Simulation summary

crystal & space group & case & theory & remark & volume [Å3/atom] & measured \\
\hline
Ge6HfTa2 & C222, No. 21 & - & GGA-PBEsol & - & 16 & - \\
H7Mg3Re & P63/mmc, No. 194 & - & PET-OMat-S (machine-learned potential) & - & 10 & - \\
O6SnSr2Zr & P4/mmm, No. 123 & pressure: 9 GPa & rigid-ion Morse (force field) & - & 13 & - \\
Ag2Cl & P-3m1, No. 164 & - & r2SCAN+rVV10 & - & 19 & - \\
SbSn & P4/mmm, No. 123 & under uniaxial strain of +1.5% in the [110] direction & GGA-PBE & - & 30 & unstrained SbSn (Fm-3m): volume = 28.79 Å³/atom (diffraction) \\
wurtzite GaP & P63mc, No. 186 & - & GGA-PBEsol & - & 20 & GaP (F-43m): volume = 20.24 Å³/atom (diffraction) \\
W2Ta & Fmmm & - & PET-OMat-S (machine-learned potential) & - & 17 & - \\
N7Nb2Ta2Ti3 & R3m, No. 160 & pressure: 3 GPa & GGA-PBE & - & 10 & - \\
InGaS2 & P3m1 & - & PET-OMat-S+D3(BJ) (machine-learned potential) & - & 24 & - \\
TiMnGa2 & Cmmm & +2.25% biaxial strain in the (001) plane & SevenNet-l3i5 (machine-learned potential) & - & 15 & - \\
Zn3MnO4 & Pm-3m & - & MACE-MPA-0 (machine-learned potential) & - & 11 & - \\
BRe3 & Cmcm, No. 63 & - & CHGNet 0.3.0 (machine-learned potential) & - & 13 & volume = 12.21 Å³/atom (diffraction) \\
Si4Ti3W & Pmm2, No. 25 & +0.5% equibiaxial strain in (001) & GGA-PBE & - & 15 & - \\
Os2Ti & P63/mmc, No. 194 & - & PET-MAD-S 1.6 (machine-learned potential) & - & 16 & - \\
FeMn6Ni7 & P4/mmm, No. 123 & -4.5% equibiaxial strain in (001) & GGA-PBE & - & 12 & - \\
AlBN2 & P3m1, No. 156 & under uniaxial strain of +1.2% in the [0001] direction & GGA-PBEsol & - & 8 & - \\
CoCu2 & I4/mmm, No. 139 & - & GGA-PBE & - & 12 & - \\
Cu3Al & Pmmn & -3% biaxial strain in the (001) plane & EAM (force field) & doubtful: it relaxed to a cell whose proportions differ from the given one's by over 8% & 11 & - \\
2H-S2W & P63/mmc, No. 194 & pressure: 0.5 GPa & DFT-LDA & - & 17 & S2W (P63/mmc) at ambient pressure: volume = 17.68 Å³/atom (diffraction) \\
BrClCs2 & R-3m, No. 166 & - & GGA-PBE & - & 48 & - \\
As2BiO10Ta & Pm, No. 6 & - & GGA-PBE & - & 14 & - \\
B2 CoFe & - & - & r²SCAN & - & 11 & volume = 11.66 Å³/atom (diffraction) \\
AlCu & R-3m, No. 166 & - & PET-OMAD-S (machine-learned potential) & - & 13 & AlCu (C2/m): volume = 14.03 Å³/atom (diffraction) \\
AuCu3-type Pt3Y & - & - & GGA-PBEsol & - & 17 & volume = 16.84 Å³/atom (diffraction) \\
FeMnSn4 & I422, No. 97 & - & r²SCAN & doubtful & 20 & - \\
O2Ti-II & - & - & optB88-vdW & - & 10 & O2Ti (P42/mnm): volume = 10.41 Å³/atom (diffraction) \\
In3GaTe4 & I422 & - & GGA-PBEsol & - & 29 & - \\
BiSbSe3 & Cm, No. 8 & - & DFT-LDA & - & 26 & - \\
half-Heusler TiNiSn & F-43m & +1.5% biaxial strain in the (001) plane & GGA-PBE & - & 18 & unstrained TiNiSn (F-43m): volume = 17.44 Å³/atom (diffraction) \\
MoNbRu2 & I4/mmm, No. 139 & - & r²SCAN & - & 15 & - \\
Fe2MnNi3 & P2/m, No. 10 & - & GGA-PBEsol & - & 11 & - \\
Ge2N4SnZn & Cm, No. 8 & - & r²SCAN & - & 13 & - \\